DFT results

Task: estimate the DFT (PBE) result for CoCuSi4(11-20) surface in No. 166 (5.8 Å thin film).
Answer: density of states N(E) averaged over approximately EF ± 0.2 eV 0.511 states/eV per atom

Task: estimate the DFT (PBE) result for In substituting for Zn in ZnCr2O4 in I41/amd (1 in 4) (remark: doubtful).
Answer: total spin moment ms of the cell 0.001 Bohr magnetons and largest atomic spin magnetic moment 3.028 Bohr magnetons

Task: estimate the DFT (PBE) result for PbSnTe2(11-20) surface in No. 166 (4.5 Å thin film).
Answer: ionization energy 4.4 eV

Task: estimate the DFT (r2SCAN) result for Rb3NbO8 in No. 121.
Answer: a 7.100 Å and lattice constant c 7.962 Å
Experiment gives it a = 7.061, c = 8.063 Å (single crystal, single-crystal X-ray diffraction).

Task: estimate the PBE+D3(BJ) result for an isolated sheet of titanium trisulfide (TiS3) in No. 11 (1 ML).
Answer: cleaving energy 0.5 J m-2

Task: estimate the SevenNet-0+D3(BJ) (machine-learned potential) result for a neutral cadmium vacancy (V_Cd) in CdZnSe2 in No. 26 (32-atom simulation cell, with respect to the elemental phases).
Answer: formation enthalpy 2.2 eV

Task: estimate the DFT (PBEsol) result for niobium diarsenide (NbAs2) in No. 139.
Answer: formation enthalpy -0.5 eV atom⁻¹

Q: What does DFT (PBE) give for L12 FePd3(111) surface (4.5 Å thin film)?
A: The net spin moment is 1.0 Bohr magnetons per atom.

Q: What does rVV10 give for CrOCl in Pmmn?
A: The effective mass of electrons is 1.38 m_0.

Q: What does DFT (PBE) give for Ti2NbN3(001) surface in No. 139 (12.8 Å thin film)?
A: The density of states N(E) averaged over approximately EF ± 0.2 eV is 0.461 states/eV per atom.

Task: estimate the DFT (r2SCAN) result for a neutral W vacancy in HfW2Ti5C8 in C2/m (32-atom cell).
Answer: mean radial shift ⟨Δr⟩ of the defect's first neighbours (negative if inward) 0.045 Å and max. displacement of host atoms 0.076 Å

Q: What does PET-OMat-S (machine-learned potential) give for CoNi2Si6(10-10) surface in No. 164 (9.8 Å thin film)?
A: The specific surface energy is 1.5 J m-2.

Task: estimate the DFT (r2SCAN) result for a neutral hafnium vacancy (V_Hf) (site 2 of 2) in Hf2GeSiO8 in No. 119 (48 atoms/cell).
Answer: total spin moment ms of the cell 4 Bohr magnetons and largest atomic spin magnetic moment 0.363 Bohr magnetons

Q: What does PBEsol+D3 give for an isolated sheet of Janus SnSSe in No. 156 (4 layers thick)?
A: The cleaving energy is 0.4 J m-2.

Task: estimate the DFT (PBE) result for the (010) surface of magnesium silicon phosphide (MgSiP2) in No. 33 (12.1 Å thin film).
Answer: ionization energy 5.6 eV

Task: estimate the PET-MAD-S 1.6 (machine-learned potential) result for Ti4CN(100) surface in No. 119 (4.2 Å thin film).
Answer: specific surface energy 2.2 J m-2

Task: estimate the PBEsol+D3(BJ)+U result for a copper dopant on a cadmium site (Cu_Cd) in CdHgSTe in No. 160 (substitution level 1/7).
Answer: calculated ε(lowest unoccupied) − ε(highest occupied) 0.000 eV

Task: estimate the DFT (r2SCAN) result for neutral interstitial hydrogen (H_i) in carbon (C) in No. 227 (54 atoms/cell).
Answer: largest atomic spin magnetic moment 0.135 Bohr magnetons

Q: What does revTPSS give for Si2GeC in No. 115 (remark: doubtful: it includes the strain energy of another functional's geometry)?
A: The energy of mixing ΔE_mix (reference states: SiC and SiGe, both in space group F-43m) is 424.4 meV atom⁻¹.

Task: estimate the mBJ result for O substituting for N (next to 2 In, 2 Sc and 2 Y) in Y2ScInN4 in Pmmm (1 in 16).
Answer: calculated maximum gap around the Fermi energy 1.341 eV and calculated ε(lowest unoccupied) − ε(highest occupied) 0.000 eV

Task: estimate the DFT (PBEsol) result for LiInNb2N4 in No. 22.
Answer: density of states N(E) averaged over approximately EF ± 0.4 eV 0.307 states/eV per atom

Q: What does DFT (LDA) give for SnGe2SeTe2(11-20) surface in No. 156 (6.3 Å thin film)?
A: The specific surface energy is 0.5 J m-2.

Q: What does HSE06@PBE give for a neutral Te vacancy (site 1 of 3) in a sheet of Bi2Sb2S3Te3 (20-atom cell) (remark: doubtful)?
A: The electron affinity is 5.2 eV.

Task: estimate the DFT (LDA) result for neutral antisite zirconium on the selenium sublattice (Zr_Se) (site 2 of 3) in HfZrSSe3 in No. 156 (24 atoms/cell) (remark: doubtful).
Answer: total spin moment ms of the cell 0.000 Bohr magnetons and largest atomic spin magnetic moment 0.000 Bohr magnetons